TmPdGa (No. 62) by r2SCAN -> volume per atom 18.8 Å³ per atom
Co7Pt6 (No. 166) by r2SCAN, with independent particles -> film extinction coefficient at 248 nm 2.41, optical constant n of the film at a wavelength of 248 nm 1.35
La2(CN2)NCl (No. 65) by r2SCAN -> LTC in the direction of easiest heat flow at 300 K from the phonon Boltzmann equation at the r2SCAN level 5.97 W/(m·K)
Ta2Be (I4/mcm), (001) surface by r2SCAN -> WF 5.01 eV
TlHo5Te4 (No. 87) by r2SCAN, for the best-conducting or the mean polarisation (remark: above a zero of ε1 at 1.05 eV that is too damped to count) -> first plasmon energy E_p (best-conducting or mean polarisation) 16.04 eV
SrV3O8 (C2/c) by r2SCAN+U (remark: the magnetic order is undecided) -> total magnetic moment per atom 0.08 Bohr magnetons per atom
MgBeS2 (No. 122) by HSE06 -> κ_lat (a axis, 300 K, HSE06 BTE) 26.05 W/(m·K), HSE06 phonon thermal conductivity in the b direction at 300 K from Boltzmann transport theory 26.05 W/(m·K), lattice thermal conductivity along the c axis at 300 K (BTE, HSE06) 21.61 W/(m·K), phonon mean free path at 50% cumulative lattice thermal conductivity at 300 K (BTE, HSE06) 101.8 nm, isotropic average of κ_l at 300 K in the absence of isotopic disorder (HSE06 Boltzmann transport calculation) 25.46 W/(m·K), 4-phonon scattering normalised by total scattering for heat-transporting modes at 300 K (phonon Boltzmann equation, HSE06 hybrid DFT) 5.8 %
Mg2FeO4 (Cmmm) by r2SCAN+U -> formation enthalpy -2.30 eV per atom
ilmenite NaBiO3 by DD-RSH-CAM with spin-orbit coupling -> calculated DD-RSH-CAM minimum direct gap minus fundamental gap 0.08 eV
Ag2In (No. 15) by r2SCAN -> formation enthalpy -0.04 eV per atom
zincblende CdS (No. 216) by derived from AMSET without the carriers' screening of phonons (r2SCAN's bands fitted to HSE06's, with spin-orbit coupling), and from the phonons' Boltzmann equation (r2SCAN) -> dimensionless figure of merit at 900 K, optimised over electron concentration, with the phonon thermal conductivity scaled from 300 K 0.104
Ba8Pt5 (No. 38) by r2SCAN, from the optical spectrum -> plasma frequency ω_p of the free electrons 1.76 eV
BaCu(PO4)F (P212121), temperature: 300 by HSE06 (remark: without scattering by spins) -> largest principal value of the lattice thermal conductivity tensor at 300 K (HSE06, phonon BTE) 1.43 W/(m·K), isotropic average of κ_l at 300 K in the absence of isotopic disorder (HSE06 Boltzmann transport calculation) 1.32 W/(m·K), κ_lat (a axis, 300 K, HSE06 BTE) 1.11 W/(m·K), HSE06 phonon thermal conductivity in the b direction at 300 K from Boltzmann transport theory 1.43 W/(m·K), lattice thermal conductivity along the c axis at 300 K (BTE, HSE06) 1.40 W/(m·K)
Zr9Co7In14 (No. 225) by r2SCAN+DMFT at 600 K with a fixed double counting, paramagnetic, from the conductivity under 0.5 eV -> DMFT plasma frequency from the optical conductivity below 0.5 eV 3.27 eV
Mg5(AsO4)3F (No. 176) by r2SCAN -> K_0 85 GPa
V3Re (Fm-3m), (111) surface by r2SCAN -> surface energy σ 3.14 J/m²
CaHgSn2P4 (No. 82) by r2SCAN+rVV10 -> formation enthalpy -0.25 eV per atom
K5ThF9 (No. 36) by r2SCAN+rVV10 -> total magnetic moment per atom 0.00 Bohr magnetons per atom
HgAuS (No. 12) by evGW0 -> calculated energy band gap 1.67 eV
TiFeAs (No. 62) by r2SCAN, with independent particles -> film extinction coefficient at 248 nm 1.94, optical constant n of the film at a wavelength of 248 nm 2.36
Ag2BeSnSe4 (No. 82), carriers: holes by HSE06 -> smallest principal hole effective mass (HSE06) 0.52 m0, largest principal hole effective mass (HSE06) 0.80 m0, hole density-of-states effective mass (HSE06) 0.81 m0, assured hole DOS mass m_dh calculated with the HSE06 hybrid functional 0.81 m0, N_v*K* for holes (HSE06) 1.3, assured HSE06 complexity factor for holes 1.3
BiNb2O6F (No. 74) by r2SCAN -> formation enthalpy -2.54 eV per atom
MgSn(BO3)2 (No. 148) by r2SCANh -> volume per atom 9.5 Å³ per atom; vs experiment: volume = 9.55 Å³/atom (diffraction)
(110)-oriented zincblende AlP surface by r2SCAN+rVV10 -> ionisation energy 5.97 eV
Fe2AlB2 MAB phase by PBEsol -> mean spin polarisation of the phonon-limited current 81 %, maximum spin polarization of the phonon-limited current over all directions 84 %, abs(mean current spin polarization), e–ph scattering only 81 %, electrical resistivity due to phonon scattering at 300 K along the least resistive direction 26.48 μΩ cm
HgAl2S4 (Fd-3m) by r2SCAN+rVV10 -> formation enthalpy -0.99 eV per atom
orthorhombic Ni3(AsO4)2 by r2SCAN+U, quasi-harmonic to first order -> average linear thermal expansion coefficient at 300 K (r2SCAN+U) 7.3 ppm/K, mean α_L (r²SCAN+U, 300–1000 K) 8.8 ppm/K, r2SCAN+U Grüneisen parameter γ at 300 K 1.122, (∂p/∂T)_V (300 K, r2SCAN+U) 3.21 MPa/K
G-phase Zr6Co16Ge7 by r2SCAN -> K_0 175 GPa
Ti5Ge3 (P63/mcm) by r2SCAN -> density ρ 5.92 g/cm3, ΔE vs. competing phases -44 meV/atom, cohesive energy (E_coh) 5.12 eV per atom, total density of states (TDOS) at E_F 0.55 per eV per atom
Sc4Pt2In5 (No. 10) by r2SCAN -> modulus of rigidity 42 GPa, Young's modulus E 108 GPa
CuCdAlTe3 (No. 8) by r2SCAN -> LTC in the direction of easiest heat flow at 300 K from the phonon Boltzmann equation at the r2SCAN level 6.25 W/(m·K)
Zr3ON (C2/m), (001) surface by r2SCAN -> surface energy σ 1.60 J/m²